NaHSe (sodium hydrogen selenide) in P2_1/m, no. 11, +0.75% shear strain between [001] and [010] / r2SCAN (remark: doubtful) / harmonic average of the effective mass of holes over crystal directions 0.712 m_e
CsMnBiCl6 in P312, no. 149 / PBEsol (remark: doubtful) / electron effective mass m* 6.57 m_e
In3AlSb4 in P2/m / PBEsol / N(E) within ~0.2 eV of EF 0.601 states/eV per atom
EuNi5 in P6/mmm, no. 191 / PBEsol / unit-cell parameter a 4.874 angstrom / c-axis length 3.889 angstrom / density 9.246 g/cm^3 / avg. NN distance rNN 2.469 angstrom [observed: a = 4.905, c = 3.948 Å (diffraction), density = 8.96 g/cm³ (CaCu5 type, X-ray density from lattice constants)]
Ta5Al in C2/m, no. 12 / PBEsol / N(E) within ~0.2 eV of EF 0.806 states/eV per atom / Hill-averaged shear modulus GH 60.12 GPa / isotropic Young's modulus in the Voigt–Reuss–Hill (VRH) scheme 163.1 GPa / νH 0.357 / vL (polycrystal) 4.271 km/s / transverse elastic wave velocity in the polycrystal 2.015 km/s
HfTiO4 in P-421m, -1.6% biaxial strain in the (001) plane / PBEsol (remark: without LO-TO splitting) / highest-frequency Γ mode without LO–TO splitting 832 cm⁻¹
Sc5PdAl4 in P4/mmm, no. 123 / PET-OMat-S (machine-learned potential) / elastic modulus C44 73.00 GPa / νH 0.299
Ti3MoAl2 in P-3m1, -1.5% uniaxial strain along [0001] / MS-B86bl (remark: doubtful: the cell may not be fully relaxed) / uniaxial stress (tension positive) -3.928 GPa
Pb2Cd4Se3Te3 in Cm, no. 8, at 3 GPa / PBEsol / volume 29.4 Å^3/atom
Mo2PdNiSi2 in F-43m, no. 216 / PBEsol / N(E) within ~0.4 eV of EF 1.008 states/eV per atom / spin polarization near the Fermi level 9.21 % / maximum local spin moment 0.996 μ_B
MnPdN2 in I-42d, no. 122 / PET-MAD-S 1.6 (machine-learned potential) / volume 11.1 Å^3/atom
hexagonal dysprosia / GAM / net magnetization 2.00 μ_B/atom
Rb2CaSnTe4 in I-42m, no. 121 / PBEsol / bulk modulus B 17 GPa
LaZn4Ga2 in Cmmm, at 5 GPa / PBEsol / bulk modulus B 106 GPa
Cu4Al in R-3m, +5.4% shear strain between [0001] and [11-20] / WC / N(E) within ~0.2 eV of EF 0.317 states/eV per atom / strain energy 5.918 meV per atom / shear stress 2.954 GPa
K2CuAuBr6 in I4/mmm, no. 139 / r2SCAN (remark: doubtful: the result may have an error that comes from the set-up or the analysis) / R(589 nm) 21.02 %